Crystal	Symmetry	System	observed	Theory	Remark	Result
platinum selenide (PtSe2)	Pa-3	under an applied pressure of 3 GPa	PtSe2 (1T, P-3m1): band gap = 0.62 eV (film, bilayer, scanning tunneling spectroscopy)	GGA-PBEsol	-	calculated band gap 0.0 eV
GeSiO4	Cmmm	+1.2% uniaxial strain along [001]	-	PBE0@PBE	-	calculated smallest direct gap 5.749 eV
barium zirconium tin oxide (Ba2ZrSnO6)	P4/mmm	-	-	GGA-PBEsol	-	electron effective mass 0.40 m_e
ordered HgS0.6Se0.4	I-4m2	-	-	PET-OMat-S (machine-learned potential)	-	formation energy -0.1 eV/atom
yttrium scandium nitride (YScN2)	C2/m	-	-	GGA-PBE	-	volume 13 Å³/atom
CrCoS2Br2	-	free-standing 2D crystal	-	r²SCAN	-	largest spin moment on one atom 2.650 μB
ordered PbSi1.5Ge2.5	I-4m2	-	-	GGA-PBE	-	density of states at the Fermi level 0.043 states/eV per atom
TiWO5	Pm	at 5 GPa	-	GGA-PBE	-	hole mass (harmonic mean over directions) 1.836 m_e
lead mercury sulfide (PbHgS2)	R3m	-	-	rev-vdW-DF2	-	calculated smallest direct gap 0.823 eV
bismuth iron oxide (BiFeO3)	R3c	ε_biax = -0.5% in the (0001) plane	unstrained BiFeO3 (R3c): ordered moment = 3.75 μB (for Fe)	GGA-PBEsol	not the ground state	density of states within about 0.2 eV of the Fermi level 0.583 states/eV per atom; spin polarisation near the Fermi level -64.14 %; largest spin moment on one atom 2.565 μB; energy relative to the unstrained cell 0.463 meV/atom; mean in-plane stress, positive in tension -1.348 GPa
NaCl	F-43m	-	NaCl (rocksalt, Fm-3m): density = 2.163 g/cm³ (single crystal)	GGA-PBE	-	density 1.595 g/cm³; mean distance to the nearest neighbour 2.703 Å; lattice constant a 6.243 Å; shortest distance from Na to another atom 2.703 Å
NiSi2	Fm-3m	+1.5% biaxial strain in the (001) plane, other dimensions held	-	LDA	-	density of states within about 0.2 eV of the Fermi level 0.309 states/eV per atom; mean Fermi velocity 6.978 10⁵ m/s; energy relative to the unstrained cell 6.185 meV/atom; mean in-plane stress, positive in tension 4.903 GPa
lead niobium oxide (PbNb2O6)	R3	ε_biax = +1% in the (0001) plane	unstrained PbNb2O6 (R3m): volume = 13.62 Å³/atom (diffraction)	PET-OMAD-S (machine-learned potential)	-	volume 14 Å³/atom
tantalum tungsten silicide (TaWSi4)	Cmmm	uniaxial strain ∥ [001]: -2.25%, transverse dimensions constant	-	AM05	-	density of states within about 0.2 eV of the Fermi level 0.238 states/eV per atom
molybdenum zirconium nitride (Mo3ZrN2)	Amm2	under an applied pressure of 15 GPa	-	GGA-PBEsol	-	volume 12 Å³/atom
NiAs-type CuSn	-	uniaxial strain ∥ [0001]: +1%, transverse dimensions constant	-	r²SCAN	-	mean distance to the nearest neighbour 2.616 Å; shortest distance from Cu to its first shell of neighbours 2.527 Å; longest distance from Cu to its first shell of neighbours 2.705 Å
ZrPtS2Se2	-	sheet, on the lattice of ZrSnS2Se2	-	HSE	doubtful	ionization potential 6.4 eV
tin chloride (SnCl4)	P2/c	-	-	r2SCAN+D3(BJ)	-	density 3.257 g/cm³; mean distance to the nearest neighbour 2.396 Å; lattice constant a 6.306 Å; lattice constant b 7.192 Å; lattice constant c 6.183 Å; β of the conventional cell 108.7 °
LaSb2As3	P-6m2	ε_biax = +0.75% in the (10-10) plane	-	GGA-PBE	-	energy relative to the unstrained cell 0.895 meV/atom; mean in-plane stress, positive in tension 0.750 GPa
zirconium tungsten oxide (ZrWO5)	I4mm	-	-	SCAN	-	volume 19 Å³/atom
Pb4S2SeTe	Cmmm	-	-	GGA-PBEsol	-	formation energy -0.5 eV/atom
CrWTaAsP2	Cm	at the lattice parameters of TaWMoAsP2	-	LDA	-	mean distance to the nearest neighbour 2.450 Å; mean distance from the Cr site to its 6 nearest neighbours 2.426 Å
manganese nickel sulfide (MnNiS2)	R3m	-	-	rev-vdW-DF2	not the ground state	formation energy -0.5 eV/atom
Sr2AlBiO6	Fm-3m	-	-	PET-MAD-S 1.6+D3(BJ) (machine-learned potential)	-	volume 12 Å³/atom